How well do first-principles methods describe C7H7NO2S4 (P21/c)?

Volume: calculated: HSE06+D3 12.19 Å³/atom; r²SCAN+D3(BJ) 11.81 Å³/atom; rVV10 11.98 Å³/atom; r²SCAN+D4 12.01 Å³/atom; CHGNet 0.3.0+D3(BJ) (machine-learned potential) 11.86 Å³/atom | experiment: 11.97 Å³/atom (100 K, diffraction)